{"formula": "sphalerite (ZnS)", "case": "at 3 GPa", "xc": "GLLB-SC", "computed lowest direct band-gap energy E_dir [eV]": 3.680, "experimental value": "ZnS (cubic, F-43m) at ambient pressure: band gap 3.67 eV (298 K)"}
{"formula": "cubic perovskite BaSnO3", "xc": "PET-MAD-S 1.6 (machine-learned potential)", "cell volume per atom [Å³ per atom]": 14, "experimental value": "volume 13.87 Å³/atom (diffraction)"}
{"formula": "GaAlSb2", "sg": "R3m", "case": "-3% biaxial strain in the (0001) plane", "xc": "DFT (LDA)", "perpendicular strain ε_⊥ along the (0001) normal [%]": 1.712}
{"formula": "L12-ordered CuAu3", "xc": "PET-OMat-S (machine-learned potential)", "bulk modulus B_0 [GPa]": 138}